Within r2SCAN+rVV10, Mn2Fe2Ni [I4mm] (-0.5% uniaxial strain along [001]) is found to have an electronic density of states near the Fermi level (within about 0.2 eV) of 0.586 states/eV per atom, a spin polarization near the Fermi level of -52.12 % and a maximum local spin moment of 3.854 μ_B.
Be3ZnSeTe3 [Pm] was studied in MACE-MPA-0 (machine-learned potential), where its Hill-averaged shear modulus GH equals 33.44 GPa, its E_VRH equals 85.19 GPa, its ν (Hill average) equals 0.274, its isotropic aggregate VP equals 4.647 km/s, its transverse wave speed cT in a polycrystalline solid equals 2.594 km/s and its Debye temperature derived from elastic moduli equals 301.7 K.
LaSeO3F [P-1, no. 2] (-1.5% uniaxial strain along [001]) was studied in r²SCAN, where its mean atomic volume equals 19.3 Å3/atom.
Ga7P5As2 [R3m, no. 160] was studied in DFT-LDA, where its theoretical smallest valence-to-conduction band gap at the same k-point equals 0.999 eV.
Ga3RuAl2 [R-3m, no. 166] (on the lattice of Mg2RuGa3) was studied in r²SCAN, where its ρλ along the c-axis equals 17.95 10⁻¹⁶ Ω m².
Within HSE, Mg2PbSnSeTe3 [Pm, no. 6] is found to have an E_form of -0.71 eV atom⁻¹.
CuY2LaO6 [Pm, no. 6] was studied in GGA-PBEsol, where its mean atomic volume equals 13.2 Å3/atom.
Within PET-OMAD-S (machine-learned potential), RhW4 [I4/m, no. 87] is found to have an incompressibility of 296 GPa.
Within revTPSS, Ga3AlN2SbP [Cm] is found to have an electronic density of states near the Fermi level (within about 0.4 eV) of 0.214 states/eV per atom.
Within GGA-PBEsol, AgInS2 [P-4m2] is found to have a softest optical mode frequency at q = 0 (negative if unstable) of 38.12 cm⁻¹.
Within HSE, Mg2ZnO3 [P4/nmm] (-1.5% uniaxial strain along [100]) is found to have a theoretical electronic band gap of 4.07 eV.
SnTi2HfC4 [P3m1, no. 156] was studied in GGA-PBEsol, where its softest optical mode frequency at q = 0 (negative if unstable) equals 72.93 cm⁻¹.
CdI2-type HfS2 was studied in r2SCAN+rVV10, where its mean atomic volume equals 22.2 Å3/atom.
ZnMoO4 [C2/c] was studied in r2SCAN+D3(BJ), where its mean atomic volume equals 11.2 Å3/atom. Measurements on ZnMoO4 (P-1) find a volume of 14.27 Å³/atom (diffraction).
NiCo3ScMg [R3m, no. 160] was studied in DFT-LDA, where its electronic density of states near the Fermi level (within about 0.4 eV) equals 1.127 states/eV per atom, its spin polarization near the Fermi level equals -38.19 % and its maximum local spin moment equals 1.095 μ_B.
Within r²SCAN, SrCu2O2 [I41/amd] (-0.8% uniaxial strain along [110]) (remark: without LO-TO splitting) is found to have a highest optical phonon frequency at Γ of 609 cm⁻¹.
Within r²SCAN, CuCrTe4 [P2/m, no. 10] (+3% biaxial strain in the (100) plane) is found to have a magnetization M of 0.50 μB/atom.
Within GGA-PBEsol, TiNbZn [Imm2] (on the lattice of TiNbAl) is found to have an electrical resistivity at 300 K of 31.0 μΩ·cm.
Within GGA-PBEsol, Li4In3Ga [P4/mmm] (on the lattice of Mg4In3Ga) is found to have a theoretical electronic band gap of 0.00 eV.
TiZrHfN2 [R3m, no. 160] was studied in r²SCAN, where its mean atomic volume equals 13.2 Å3/atom.
SrBa3 [Pmm2, no. 25] was studied in GGA-PBEsol, where its electronic density of states near the Fermi level (within about 0.2 eV) equals 1.550 states/eV per atom, its average band velocity magnitude at EF equals 2.099 10⁵ m/s, its Drude plasma energy ħω_p averaged over directions equals 1.892 eV and its ⟨ρλ⟩ (orientational average) equals 35.16 10⁻¹⁶ Ω m².
Within SevenNet-l3i5 (machine-learned potential), Co10NbTa [C2/m, no. 12] is found to have an E_form of -0.12 eV atom⁻¹.
Within HSE, Sc4P3Se [Pm-3m] is found to have an E_form of -1.77 eV atom⁻¹.
ZnCoZr [Cmcm, no. 63] was studied in DFT-LDA, where its E_form equals -0.44 eV atom⁻¹.
GaCu2Ag [P-6m2, no. 187] (on the lattice of AgCu2Al) was studied in r²SCAN, where its mean NN distance equals 2.600 angstrom and its mean distance d_avg of the 12 nearest atoms from the Ga site equals 2.654 angstrom.
Cu2ZnSnS4 [I-4] (+2% uniaxial strain along [001]) was studied in HSE, where its theoretical smallest valence-to-conduction band gap at the same k-point equals 1.442 eV, its strain energy per atom equals 1.347 meV per atom and its uniaxial stress (tension positive) equals 1.087 GPa.
Within GGA-PBEsol, ZnPtSr [P63/mmc, no. 194] (on the lattice of BaPtZn) is found to have a softest optical mode frequency at q = 0 (negative if unstable) of 45.23 cm⁻¹, a ρph(300 K) in the ab plane of 9.597 μΩ·cm, a c-axis ρe-ph at 300 K of 18.46 μΩ·cm, a λ of 0.249 and a mean free path le of conduction electrons at 300 K of 15.28 nm.
TaP2 [C2/m] was studied in r²SCAN, where its volumetric mass density equals 8.435 g/cm³, its mean NN distance equals 2.456 angstrom, its a equals 8.862 angstrom, its length of lattice vector b equals 3.292 angstrom, its unit cell dimension c equals 7.520 angstrom and its angle between the a and c axes of the conventional cell equals 119.3 °. Experimentally, it has a density of 8.41 g/cm³ (NbAs2 type) and a = 8.869, b = 3.269, c = 7.499 Å (single crystal, single-crystal X-ray diffraction, on the paper's own axes).
GaAlB2N4 [Amm2] was studied in GGA-PBEsol (remark: without LO-TO splitting), where its highest optical phonon frequency at Γ equals 938 cm⁻¹.
Cu2GeSe3 [Cmc21] was studied in GGA-PBEsol, where its mean atomic volume equals 21.1 Å3/atom. In experiments on Cu2GeSe3 (Cc), the volume is 21.48 Å³/atom (293 K, diffraction).
Hg3CdMgS5 [R3m, no. 160] was studied in BEEF-vdW (remark: doubtful: the gap is so narrow that the bands may be inverted), where its effective mass of electrons equals 0.05 m_0.
BiIn [P4/nmm, no. 129] (+0.8% biaxial strain in the (001) plane) was studied in HSE, where its mean atomic volume equals 30.7 Å3/atom. Experimentally, unstrained BiIn (P4/nmm) has a volume of 29.88 Å³/atom (diffraction).